Simulation summary

L1₂-ordered AgPt3 (+2% uniaxial strain along [110]) was studied in DFT-HSE06 (remark: without LO-TO splitting), where its ω_max(Γ) equals 203 cm^-1.

Within HISS, tetragonal Al3N2P in I-4m2 (remark: without LO-TO splitting) is found to have an ω_max(Γ) of 709 cm^-1.

Within DFT-PBEsol, monoclinic ZrHgAg2STe3 in Cm (remark: without LO-TO splitting) is found to have an ω_max(Γ) of 363 cm^-1.

Within PET-OMat-S (machine-learned potential), Hf6MoWCo4 in I4/mmm (remark: without LO-TO splitting) is found to have an ω_max(Γ) of 202 cm^-1.

ZrNb3C4 in I4/mmm was studied in DFT-PBEsol (remark: without LO-TO splitting), where its ω_max(Γ) equals 637 cm^-1.

tetragonal Cu3Co4Ti in I4/mmm was studied in DFT-PBEsol (remark: without LO-TO splitting), where its ω_max(Γ) equals 301 cm^-1.

Within DFT-PBEsol, antiperovskite Mg3NSb (at 15 GPa) (remark: without LO-TO splitting) is found to have an ω_max(Γ) of 591 cm^-1.

Within DFT-r2SCAN, hexagonal FeMn5 in P-62m (remark: without LO-TO splitting) is found to have an ω_max(Γ) of 292 cm^-1.

Within DFT-r2SCAN, AgZnPO4 in I-4 (-1.6% biaxial strain in the (001) plane) (remark: without LO-TO splitting) is found to have an ω_max(Γ) of 1022 cm^-1.

Within DFT-PBEsol, NaBiSn2O6 in R3 (remark: without LO-TO splitting) is found to have an ω_max(Γ) of 699 cm^-1.

rhombohedral AgBiTe2 (silver bismuth telluride) in R-3m was studied in PET-OMAD-S (machine-learned potential) (remark: without LO-TO splitting), where its ω_max(Γ) equals 117 cm^-1.

Within DFT-PBEsol, Ti5Pd in Cmmm (+3% uniaxial strain along [100]) (remark: without LO-TO splitting) is found to have an ω_max(Γ) of 264 cm^-1.

Within SevenNet-0 (machine-learned potential), tetragonal Bi2GaAu3 in I4/mmm (remark: without LO-TO splitting) is found to have an ω_max(Γ) of 210 cm^-1.

tetragonal K2CsOCl in P4/mbm (on the lattice of RbK2OCl) was studied in DFT-r2SCAN (remark: without LO-TO splitting), where its ω_max(Γ) equals 274 cm^-1.

Within DFT-PBEsol, hexagonal HfBC in P6_3/mmc (remark: without LO-TO splitting) is found to have an ω_max(Γ) of 846 cm^-1.

trigonal Mg2Na2Si2O7 in P-31m was studied in DFT-r2SCAN (remark: without LO-TO splitting), where its ω_max(Γ) equals 1111 cm^-1.

Within PET-OMAD-S (machine-learned potential), trigonal RhAgS2 in P-3m1 (remark: without LO-TO splitting) is found to have an ω_max(Γ) of 303 cm^-1.

Within DFT-PBEsol, orthorhombic Hg3SnSTe3 in Pmm2 (remark: without LO-TO splitting) is found to have an ω_max(Γ) of 233 cm^-1.

Within DFT-PBEsol, tetragonal Zn3LiBa4Ge4 in I-42m (remark: without LO-TO splitting) is found to have an ω_max(Γ) of 356 cm^-1.

rhombohedral Cd3Mg2Se3Te2 in R3m (-3.6% uniaxial strain along [0001], other dimensions held) was studied in DFT-r2SCAN (remark: without LO-TO splitting), where its ω_max(Γ) equals 327 cm^-1.

Within DFT-PBEsol, BaSrZr2O6 in Imm2 (remark: without LO-TO splitting) is found to have an ω_max(Γ) of 783 cm^-1.

Within DFT-HSE06, trigonal HfMnN2 in P3m1 (on the lattice of ZnHfN2) (remark: without LO-TO splitting) is found to have an ω_max(Γ) of 727 cm^-1.

trigonal AlGa3PAs3 in P3m1 (-1% biaxial strain in the (0001) plane) was studied in PET-OMat-S+D3(BJ) (machine-learned potential) (remark: without LO-TO splitting), where its ω_max(Γ) equals 382 cm^-1.

pyrochlore lutetium hafnate was studied in DFT-PBEsol (remark: without LO-TO splitting), where its ω_max(Γ) equals 795 cm^-1.

tetragonal SnTi2AsTe2 in P-4m2 was studied in DFT (LDA) (remark: without LO-TO splitting), where its ω_max(Γ) equals 266 cm^-1.

Within PET-OMat-S+D3(BJ) (machine-learned potential), rhombohedral AgCaTeCl in R-3m (remark: without LO-TO splitting) is found to have an ω_max(Γ) of 222 cm^-1.

Within HSEsol, hexagonal TaAs (tantalum arsenide) in P-62m (remark: without LO-TO splitting) is found to have an ω_max(Γ) of 293 cm^-1. In experiments on TaAs (I41md), the highest zone-centre phonon is 261 cm⁻¹ (at room temperature, by polarised Raman scattering, on a single crystal).

tetragonal PdO in P42/mmc was studied in DFT-r2SCAN (remark: without LO-TO splitting), where its ω_max(Γ) equals 606 cm^-1. When it is measured, the highest zone-centre phonon is 651 cm⁻¹ (B1g, highest of Raman-active modes only, Raman scattering).

Within SevenNet-0 (machine-learned potential), trigonal Au2LaCaAs2 in P-3m1 (remark: without LO-TO splitting) is found to have an ω_max(Γ) of 152 cm^-1.

Ca4TeSeF4 in Cmmm (+3% biaxial strain in the (001) plane, other dimensions held) was studied in PET-OMAD-S (machine-learned potential) (remark: without LO-TO splitting), where its ω_max(Γ) equals 343 cm^-1.

triclinic CdMg5S2Se4 in P1 was studied in DFT-PBEsol (remark: without LO-TO splitting), where its ω_max(Γ) equals 330 cm^-1.

Within DFT-r2SCAN, rhombohedral Ga2Sc2YN5 in R-3m (remark: without LO-TO splitting) is found to have an ω_max(Γ) of 661 cm^-1.